- La2NiS in Cmcm: PBEsol (remark: doubtful: it relaxed to a cell whose proportions differ from the given one's by over 8%) density of states within about 0.4 eV of the Fermi level 0.768 states/eV per atom
- intermetallic Co3Ni2Cu2 in R3m, No. 160, Al_Co (next to 9 Co and 3 Ni), 8.33% Al-doped: r2SCAN+rVV10 density of states within about 0.4 eV of the Fermi level 0.839 states/eV per atom, spin polarisation near the Fermi level -62.80 %, net spin moment of the cell 24.3 μB, largest spin moment on one atom 1.952 μB
- chromium tungsten molybdenum carbide (Cr3WMo2C6) in P3m1, No. 156, neutral V_C (site 4 of 6), supercell of 48 atoms: r2SCAN+SOC density of states within about 0.4 eV of the Fermi level 0.346 states/eV per atom
- intermetallic La2AuAl7 in P4mm, No. 99, Si_Al (site 2 of 5), substitution level 1/28: r2SCAN density of states within about 0.4 eV of the Fermi level 0.386 states/eV per atom
- MnCu2GeS4 in Fmm2, No. 42: PBEsol density of states within about 0.4 eV of the Fermi level 0.148 states/eV per atom, spin polarisation near the Fermi level 24.19 %, largest spin moment on one atom 4.051 μB; vs experiment: MnCu2GeS4 (Pmn21): ordered moment 4.3 μB (for Mn, neutron diffraction)
- iron oxide (Fe3O4) in Fd-3m, No. 227, W_Fe (4-fold site), substitution level 1/12: HSE06 density of states within about 0.4 eV of the Fermi level 0.087 states/eV per atom, spin polarisation near the Fermi level -99.98 %, net spin moment of the cell 48 μB, largest spin moment on one atom 3.979 μB
- cobalt boride (Co4B3) in C2/c, No. 15, neutral V_Co (site 1 of 2), supercell of 42 atoms: PBEsol density of states within about 0.4 eV of the Fermi level 0.974 states/eV per atom, spin polarisation near the Fermi level -16.94 %, net spin moment of the cell 5.181 μB, largest spin moment on one atom 0.445 μB
- CoCu4Al2 in I4mm: r2SCAN density of states within about 0.4 eV of the Fermi level 0.410 states/eV per atom, spin polarisation near the Fermi level -28.19 %, largest spin moment on one atom 1.966 μB
- ordered Ta0.5Nb0.5W3 in P4/mmm, No. 123, neutral V_W (site 1 of 3), supercell of 32 atoms: OFR2 density of states within about 0.4 eV of the Fermi level 0.601 states/eV per atom
- calcium iridium germanide (Ca3Ir2Ge4) in C2/m, No. 12, Mn_Ir, substitution level 1/8: r2SCAN density of states within about 0.4 eV of the Fermi level 0.409 states/eV per atom, spin polarisation near the Fermi level -3.70 %, net spin moment of the cell 3.648 μB, largest spin moment on one atom 3.793 μB
- CaMgIn in P4/nmm, Zn substituting for Mg, 1 in 16: r2SCAN+SOC density of states within about 0.4 eV of the Fermi level 0.473 states/eV per atom
- Si5CGe4 in P1, No. 1: rSCAN density of states within about 0.4 eV of the Fermi level 0.044 states/eV per atom